DFT (PBEsol) run on Ba2LaNbO6 in C2/m finished: cell length a = 10.46 Å, cell parameter along the b axis = 6.048 Å, c-axis lattice parameter = 6.141 Å, conventional unit-cell parameter β = 125.1 °
DFT (PBEsol) run on WSiC2 in P3m1, Fe substituting for W, 11.1% Fe finished: cell length a = 3.082 Å, c-axis lattice parameter = 5.542 Å, average distance from the impurity site to the 4 nearest atoms = 1.964 Å, change in average atomic volume = -1.136 %
DFT (PBE) run on titanium iridium oxide (TiIrO4) in Pmmm, orthorhombic finished: cell length a = 3.087 Å, cell parameter along the b axis = 6.456 Å, c-axis lattice parameter = 6.538 Å
DFT (PBE) run on Cd1 I3 Mg2 P1 in P4/mmm, tetragonal finished: cell length a = 5.923 Å, c-axis lattice parameter = 5.788 Å, crystallographic density Dx = 4.683 g/cm³, mean nearest-neighbor separation = 2.904 Å, mean separation ⟨d⟩ between iodine and its 4 closest neighbors = 2.939 Å
DFT (PBEsol) run on GaAlBi2 intermetallic in P3m1, trigonal finished: cell length a = 4.466 Å, c-axis lattice parameter = 7.355 Å, crystallographic density Dx = 6.726 g/cm³, mean nearest-neighbor separation = 2.739 Å, separation of the closest pair of atoms = 2.739 Å
DFT (PBEsol) run on 2H-copper indium oxide, cadmium on the copper site (Cd(Cu)), substitution level 1/8 finished: cell length a = 3.318 Å, c-axis lattice parameter = 11.69 Å, average distance from the impurity site to the 2 nearest atoms = 2.123 Å, change in average atomic volume = 1.855 %
DFT-LDA run on rocksalt titanium mononitride in Fm-3m, cubic finished: cell length a = 4.176 Å, crystallographic density Dx = 5.641 g/cm³, mean nearest-neighbor separation = 2.088 Å, separation of the closest pair of atoms = 2.088 Å [measured: a = 4.23 Å, density = 5.43 g/cm³ (theoretical density)]
r2SCAN meta-GGA run on lead tin sulfide (Pb4SnS5) in Immm, orthorhombic, lithium on the lead site (Li(Pb)) (site 2 of 2), 12.5% Li-doped finished: cell length a = 4.108 Å, cell parameter along the b axis = 5.841 Å, c-axis lattice parameter = 20.95 Å, average distance from the impurity site to the 6 nearest atoms = 2.860 Å, change in average atomic volume = -4.230 %
DFT (PBE) run on Hf3W3Bi2 intermetallic in R32, rhombohedral finished: cell length a = 7.600 Å, c-axis lattice parameter = 9.532 Å, crystallographic density Dx = 15.72 g/cm³, mean nearest-neighbor separation = 2.782 Å, mean separation ⟨d⟩ between bismuth and its 12 closest neighbors = 3.032 Å
DFT (PBE) run on Cd1 S1 Se1 Zn1 in Pmm2, orthorhombic, aluminum on the zinc site (Al(Zn)), doped with 12.5% aluminum and biaxially strained by +2% in the (010) plane (tetragonal {100}) finished: cell length a = 4.085 Å, cell parameter along the b axis = 4.156 Å, c-axis lattice parameter = 6.004 Å, average distance from the impurity site to the 4 nearest atoms = 2.393 Å, change in average atomic volume = 0.638 %
DFT (PBEsol) run on Ge1 O4 Si1 in C2221, orthorhombic finished: cell length a = 7.042 Å, cell parameter along the b axis = 7.046 Å, c-axis lattice parameter = 6.996 Å, crystallographic density Dx = 3.151 g/cm³, mean nearest-neighbor separation = 1.660 Å, separation of the closest pair of atoms = 1.640 Å
r2SCAN meta-GGA run on B3P2As in I-4m2 finished: cell length a = 3.263 Å, c-axis lattice parameter = 13.86 Å
DFT (PBE) run on Ge1 Si1 in Pmma, orthorhombic finished: cell length a = 3.965 Å, cell parameter along the b axis = 3.974 Å, c-axis lattice parameter = 5.605 Å, crystallographic density Dx = 3.788 g/cm³, mean nearest-neighbor separation = 2.410 Å, shortest distance between non-H atoms = 2.389 Å
DFT (PBE) run on scandium aluminum oxide (Sc3AlO6) in R3, rhombohedral finished: cell length a = 5.229 Å, c-axis lattice parameter = 13.96 Å, crystallographic density Dx = 3.887 g/cm³, mean nearest-neighbor separation = 1.989 Å, mean separation ⟨d⟩ between scandium and its 6 closest neighbors = 2.137 Å
r2SCAN meta-GGA run on C40 NbSi2 in P6222 finished: cell length a = 4.794 Å, c-axis lattice parameter = 6.574 Å, crystallographic density Dx = 5.677 g/cm³, mean nearest-neighbor separation = 2.574 Å, separation of the closest pair of atoms = 2.556 Å [measured: a = 4.78, c = 6.57 Å (CrSi2 type), density = 5.7 g/cm³ (hexagonal, 298 K)]
r2SCAN meta-GGA run on LiYGa4 intermetallic in P-6m2, hexagonal, hafnium on the yttrium site (Hf(Y)), 16.7% Hf-doped finished: cell length a = 4.291 Å, c-axis lattice parameter = 6.829 Å, average distance from the impurity site to the 14 nearest atoms = 3.085 Å, change in average atomic volume = -1.206 %
r2SCAN meta-GGA run on Al3 As1 N1 P1 in Imm2, orthorhombic finished: cell length a = 3.676 Å, cell parameter along the b axis = 3.679 Å, c-axis lattice parameter = 15.15 Å
DFT-LDA run on Ba2LiOsO6 in Fm-3m finished: cell length a = 7.979 Å [measured: a = 8.101 Å (time-of-flight neutron powder diffraction)]
DFT (PBEsol) run on strontium magnesium hydride (Sr2MgH6) in P-3m1, trigonal finished: cell length a = 5.412 Å, c-axis lattice parameter = 4.148 Å, crystallographic density Dx = 3.244 g/cm³, mean nearest-neighbor separation = 2.074 Å, separation of the closest pair of atoms = 1.944 Å [measured: a = 5.561, c = 4.171 Å (293 K, powder diffraction)]
r2SCAN meta-GGA run on wurtzite InN in P63mc, Si substituting for N, 1 in 18 finished: cell length a = 3.578 Å, c-axis lattice parameter = 5.837 Å, average distance from the impurity site to the 4 nearest atoms = 2.474 Å, change in average atomic volume = 3.456 %
DFT (PBEsol) run on MgGeN2 in R-3m, O substituting for N, 1 in 14 finished: cell length a = 2.985 Å, c-axis lattice parameter = 14.99 Å, average distance from the impurity site to the 6 nearest atoms = 2.173 Å, change in average atomic volume = 1.923 %
r2SCAN meta-GGA run on carborundum in P3m1, trigonal, nitrogen on the carbon site (N(C)) (site 4 of 5), 20% N-doped finished: cell length a = 3.078 Å, c-axis lattice parameter = 12.42 Å, average distance from the impurity site to the 4 nearest atoms = 1.868 Å, change in average atomic volume = -1.335 %
r2SCAN meta-GGA run on zincblende gallium(III) phosphide, aluminum on the gallium site (Al(Ga)), substitution level 1/16 finished: cell length a = 5.450 Å, average distance from the impurity site to the 4 nearest atoms = 2.361 Å, change in average atomic volume = 0.080 %
PBE+D3(BJ) run on diindium tritelluride in R-3m, rhombohedral, bismuth on the tellurium site (Bi(Te)) (6-fold site), substitution level 1/21 finished: cell length a = 4.285 Å, average distance from the impurity site to the 6 nearest atoms = 3.134 Å, change in average atomic volume = -0.028 %
DFT-LDA run on TaSi in P63/mmc finished: cell length a = 4.338 Å, c-axis lattice parameter = 4.926 Å, crystallographic density Dx = 8.649 g/cm³, mean nearest-neighbor separation = 2.463 Å, separation of the closest pair of atoms = 2.463 Å
DFT (PBE) run on PbCdSeTe in Cm finished: cell length a = 7.558 Å, cell parameter along the b axis = 4.361 Å, c-axis lattice parameter = 7.536 Å, crystallographic density Dx = 7.468 g/cm³, mean nearest-neighbor separation = 3.005 Å, mean separation ⟨d⟩ between selenium and its 6 closest neighbors = 3.022 Å
PBE+D3(BJ) run on tungsten molybdenum sulfide (WMoS4) in P-6m2, hexagonal, indium on the molybdenum site (In(Mo)), -3% (0001) epitaxial strain, dopant fraction 1/4 finished: cell length a = 3.056 Å, c-axis lattice parameter = 12.30 Å, average distance from the impurity site to the 6 nearest atoms = 2.536 Å, change in average atomic volume = 0.657 %
DFT (PBEsol) run on tantalum niobium nitride (Ta2NbN3) in P-62m, hexagonal finished: cell length a = 5.186 Å, c-axis lattice parameter = 2.892 Å, crystallographic density Dx = 12.24 g/cm³, mean nearest-neighbor separation = 2.082 Å, separation of the closest pair of atoms = 2.046 Å
DFT (PBE) run on ZrTi3VN5 in I4mm finished: cell length a = 3.053 Å, c-axis lattice parameter = 21.57 Å, crystallographic density Dx = 5.880 g/cm³, mean nearest-neighbor separation = 2.085 Å, separation of the closest pair of atoms = 2.047 Å
DFT (PBE) run on Be3 Cd1 S2 Te2 in R3m, rhombohedral finished: cell length a = 3.918 Å, c-axis lattice parameter = 38.64 Å
PBE+D3(BJ) run on TaMoS2Se2 in P3m1 finished: cell length a = 3.291 Å, c-axis lattice parameter = 12.35 Å
r2SCAN meta-GGA run on MoRu3 intermetallic in P63/mmc, hexagonal, vanadium on the molybdenum site, 25% V-doped finished: cell length a = 5.448 Å, c-axis lattice parameter = 4.309 Å, average distance from the impurity site to the 12 nearest atoms = 2.683 Å, change in average atomic volume = -0.928 %